HSE gives Na2Se4SiZn [I-4] (P = 4 GPa) a length of lattice vector a of 6.659 Å, a unit-cell parameter c of 8.221 Å, a theoretical density of 4.148 g/cc, an average nearest-neighbour interatomic distance of 2.420 Å, a shortest center-to-vertex distance in the Na coordination polyhedron of 2.740 Å and a maximum distance from Na to its first-shell neighbors of 2.968 Å.
MACE-MPA-0 (machine-learned potential) predicts that AlSeTe3YZn [P1] (remark: without LO-TO splitting) has a highest-frequency Γ mode without LO–TO splitting of 328 cm^-1.
GLLB-SC predicts that Cd4S2SeTe [Amm2] (biaxially strained by -1.6% in the (100) plane) has a calculated minimum vertical band gap of 1.248 eV.
rSCAN predicts that WPt5 [P4/mmm] (at 8 GPa) has a calculated band gap E_g of 0.00 eV.
PET-MAD-S 1.6 (machine-learned potential) gives Au2SbSe [R-3m] an average volume per atom of 21.8 Å^3/atom.
MACE-MPA-0+D3(BJ) (machine-learned potential) gives As2Ga5Sb3 [I-4m2] (+2.4% [110] uniaxial strain) an E(ε) − E(0) of 2.000 meV atom⁻¹ and a uniaxial stress (tension positive) of 1.051 GPa.
rev-vdW-DF2 predicts that BaAg2Bi4 [Cmmm] (remark: doubtful) has a density of states within about 0.2 eV of the Fermi energy of 0.470 states/eV per atom.
GGA-PBEsol gives B2PdPt5 [Immm] (same cell size and shape as PdNi5B2) a density of states within about 0.2 eV of the Fermi energy of 0.410 states/eV per atom, a Voigt–Reuss–Hill shear modulus of 128.3 GPa, a Hill Young's modulus E_H of 366.2 GPa, a VRH Poisson's ratio of 0.427, a longitudinal acoustic velocity (polycrystalline average) of 6.648 km s⁻¹ and a polycrystalline transverse sound velocity of 2.369 km s⁻¹.
HSE gives Be5Cd3S4Se4 [P3m1] (P = 16 GPa) a length of lattice vector a of 3.510 Å, a unit-cell parameter c of 24.75 Å, a theoretical density of 5.196 g/cc, an average nearest-neighbour interatomic distance of 2.150 Å, a shortest center-to-vertex distance in the Be coordination polyhedron of 1.974 Å and a maximum distance from Be to its first-shell neighbors of 2.143 Å.
rev-vdW-DF2 gives BrRhTe [C2/m] a formation energy from the elements of -0.53 eV per atom.
HISS predicts that Nb8Pd [Fmmm] has a calculated band gap E_g of 0.00 eV.
HSE gives MnO2 [I4/m] (remark: not the ground state) a largest on-site spin moment of 3.007 μ_B. When MnO2 (rutile, P42/mnm) is measured, the ordered moment is 2.34 μB (for Mn, neutron scattering).